Calculated properties

* cubic Nd$_3$Fe$_{20}$Ge$_6$ (space group Fm$\bar{3}$m, cubic): PBE volume 14.7 Å³/atom
* R8 germanium, ε$_{biax}$ = +1% in the (0001) plane: PET-OMAD-S (machine-learned potential) volume 20.6 Å³/atom [measured: unstrained Ge (Fd-3m): volume 22.64 Å³/atom (298 K, diffraction)]
* orthorhombic Sr$_2$NiAlO$_5$ (space group Ima2, orthorhombic): PBE+U volume 13.4 Å³/atom
* rhombohedral PtCo$_3$SnS$_2$ (space group R$\bar{3}$m, rhombohedral), under uniaxial strain of -0.8% in the [0001] direction: PBEsol volume 14.4 Å³/atom
* HfN (space group P63/mmc), +2.4% uniaxial strain along [0001]: LAK volume 12.0 Å³/atom [measured: unstrained HfN (Fm-3m): volume 11.53 Å³/atom (diffraction)]
* trigonal Ti$_3$W$_3$Al$_2$C$_4$ (space group P3m1, trigonal): PET-OMat-S (machine-learned potential) volume 12.6 Å³/atom
* hexagonal Au$_2$CuSn$_3$ (space group P6$_3$/mmc, hexagonal), ε$_{biax}$ = -1.5% in the (0001) plane: PET-MAD-S 1.6 (machine-learned potential) volume 21.1 Å³/atom
* Ni2GeSi (space group Pmc21): PBEsol volume 12.5 Å³/atom
* Bi3SbTe6 (space group R3m): vdW-DF-cx volume 34.3 Å³/atom
* orthorhombic Zn$_3$SeTe$_2$ (space group Cmc2$_1$, orthorhombic), ε$_{biax}$ = +1.5% in the (001) plane: PBE volume 27.9 Å³/atom
* trigonal Hg$_2$F (space group P$\bar{3}$m1, trigonal): PET-MAD-S 1.6 (machine-learned potential) volume 19.0 Å³/atom
* tetragonal CsLa$_2$CAs (space group P4mm, tetragonal): PBEsol volume 36.9 Å³/atom
* hexagonal ZrNiAl (space group P$\bar{6}$2m, hexagonal): PBE volume 16.1 Å³/atom
* TiNi (space group P4/nmm): revPBE volume 13.9 Å³/atom [measured: TiNi (P21/m): volume 13.68 Å³/atom (diffraction)]
* tetragonal HfZrSe$_4$ (space group I$\bar{4}$m2, tetragonal): rev-vdW-DF2 volume 26.0 Å³/atom
* γ-TiCu (space group P4/nmm): SevenNet-l3i5 (machine-learned potential) volume 14.4 Å³/atom [measured: volume 14.22 Å³/atom (diffraction)]
* orthorhombic HfZr$_3$Si$_4$ (space group Pmmn, orthorhombic): PET-OMAD-S (machine-learned potential) volume 17.5 Å³/atom
* tetragonal Cs$_3$ZnBr$_5$ (space group I4/mcm, tetragonal), ε$_{biax}$ = -4.5% in the (001) plane: r²SCAN volume 37.8 Å³/atom
* rhombohedral Li$_4$CoCuIn$_2$ (space group R3m, rhombohedral): PBEsol volume 14.7 Å³/atom
* orthorhombic Mo$_2$CoNi (space group Pmmm, orthorhombic): PET-OMat-S (machine-learned potential) volume 13.0 Å³/atom
* hexagonal TaNbC$_2$ (space group P$\bar{6}$, hexagonal): r²SCAN volume 12.2 Å³/atom
* monoclinic Ge$_2$Bi$_2$Te$_5$ (space group Cm, monoclinic), ε$_{biax}$ = -1.6% in the (001) plane: PET-OMat-S (machine-learned potential) volume 33.4 Å³/atom
* PbCdS2 (space group I4/mcm), at 1.5 GPa: SevenNet-0 (machine-learned potential) volume 22.8 Å³/atom
* orthorhombic EuPt$_2$Ge (space group Pnma, orthorhombic): PBE+U volume 19.9 Å³/atom
* hexagonal SnGe (space group P6$_3$mc, hexagonal): PET-OMat-S (machine-learned potential) volume 30.1 Å³/atom
* hexagonal CsMgCl3 (space group P63/mmc), -0.5% biaxial strain in the (0001) plane: PBE volume 29.8 Å³/atom
* tetragonal Nb$_9$Ni$_4$Ga (space group I4/mcm, tetragonal): PBE volume 15.9 Å³/atom
* tetragonal Sr$_2$TiTaO$_6$ (space group P4/mmm, tetragonal): WC volume 12.5 Å³/atom
* 24R-zinc(II) sulfide (space group R3m, rhombohedral): PBE volume 20.1 Å³/atom [measured: ZnS (4-layer polytype, P63mc): volume 19.81 Å³/atom (diffraction)]
* triclinic Sb$_4$SeTe$_5$ (space group P1, triclinic), ε$_{biax}$ = +3% in the (100) plane: r2SCAN+D3(BJ) volume 33.3 Å³/atom
* cubic indium(III) nitride (InN) (space group F$\bar{4}$3m, cubic): PBEsol volume 15.5 Å³/atom [measured: InN (P63mc): volume 15.39 Å³/atom (diffraction)]
* CuAl7 (space group C2/m), -2.4% biaxial strain in the (001) plane: EAM (force field) volume 14.4 Å³/atom